Calculated properties

Formula & Space group & experiment & Functional & Bulk modulus [GPa] \\
\hline
Hf4CrC2Te & P-6m2, hexagonal & - & PET-OMat-S (machine-learned potential) & 126 \\
CuTa2Sb3 (copper tantalum antimonide) & P-4m2, tetragonal & - & optB88-vdW & 125 \\
La2Ir3CuGa4 & P-4m2 & - & r2SCAN & 130 \\
HfWCSi & R3m, rhombohedral & - & SevenNet-l3i5 (machine-learned potential) & 191 \\
Ga2TeSe & P-3m1, trigonal & - & PET-OMAD-S+D3(BJ) (machine-learned potential) & 36 \\
TlBiS2 (thallium bismuth sulfide) & R3m, rhombohedral & TlBiS2 (R-3m): bulk modulus 37.6 GPa & PBEsol & 43 \\
Y2CoPt3Si4 (yttrium cobalt platinum silicide) & P-4m2, tetragonal & - & r2SCAN & 161 \\
skippenite (Bi2Se2Te) & - & - & rVV10 & 38 \\